Computed values

Formula	Space group	Case	Functional	Result	measured
body-centered cubic vanadium	-	-	DFT (LDA)	N(E) within ~0.4 eV of EF 1.575 states/eV per atom; Drude plasma energy ħω_p averaged over directions 8.508 eV; bulk resistivity × MFP, directional mean 3.328 10⁻¹⁶ Ω m²	plasma energy = 4.9 eV (295 K, Drude fit)
ordered NiSi0.25Ge0.75	Pm, #6	Al replacing Ge (site 3 of 3), 16.7% Al doping	DFT (PBE)	N(E) within ~0.4 eV of EF 0.304 states/eV per atom	-